* OsNbO4 (P21/c): r²SCAN formation energy -2.02 eV/atom
* epsilon-ZrH2 (I4/mmm): r²SCAN formation energy -0.63 eV/atom; vs measured: formation enthalpy -166 kJ/mol (at 298 K, by solution calorimetry)
* CuS₂ (copper disulfide) (#113): r2SCAN+rVV10 formation energy -0.15 eV/atom
* BaWCu2 (Pmmn): r²SCAN formation energy 0.07 eV/atom
* In₅As₄P (#82): r2SCAN+rVV10 formation energy -0.36 eV/atom
* Mo₃As₅ (molybdenum arsenide) (#12): r2SCAN+rVV10 formation energy -0.22 eV/atom
* CaAl₂HfO₆ (calcium aluminum hafnium oxide) (#61): r²SCAN formation energy -3.47 eV/atom
* Ag3ScGeO5 (Cm): r²SCAN formation energy -1.56 eV/atom
* Hf₅Nb₇TeS₅ (#99): r²SCAN formation energy -0.95 eV/atom
* In₂W₂O₅ (indium tungsten oxide) (#4): r²SCAN formation energy -1.68 eV/atom
* BaPdSc2O6 (P-1): r²SCAN formation energy -2.68 eV/atom
* Lu₂NiO₅ (lutetium nickel oxide) (#2): r2SCAN+U formation energy -2.62 eV/atom
* VGaSi₂ (vanadium gallium silicide) (#129): r²SCAN formation energy -0.14 eV/atom
* Cu₃Rh₂Ir₆PS₁₆ (#121): HSE formation energy -0.50 eV/atom
* intermetallic MnFePd₂ (#123): r²SCAN formation energy -0.29 eV/atom
* Sn₂O₄Se (#14): r2SCAN+rVV10 formation energy -1.58 eV/atom
* BiGa₃O₆ (bismuth gallium oxide) (#36): r2SCAN+rVV10 formation energy -1.94 eV/atom
* NaCaHf₂Ta₄O₁₂ (#47): r2SCANh formation energy -3.13 eV/atom
* KBa2SrCrTiRu2O12 (Cmme): r2SCAN+U formation energy -2.36 eV/atom
* NbCo₂As₃ (niobium cobalt arsenide) (#187), no spin: r2SCAN+rVV10 formation energy -0.40 eV/atom
* anti-Ruddlesden–Popper Ca4As2O (I4/mmm): r2SCAN+rVV10 formation energy -1.98 eV/atom
* SnSe7 (P1): r2SCAN+rVV10 formation energy -0.13 eV/atom
* Sr₂Ge₂Si (#12): r²SCAN formation energy -0.60 eV/atom
* Ca₄AuSb₃ (calcium gold antimonide) (#12): r²SCAN formation energy -1.06 eV/atom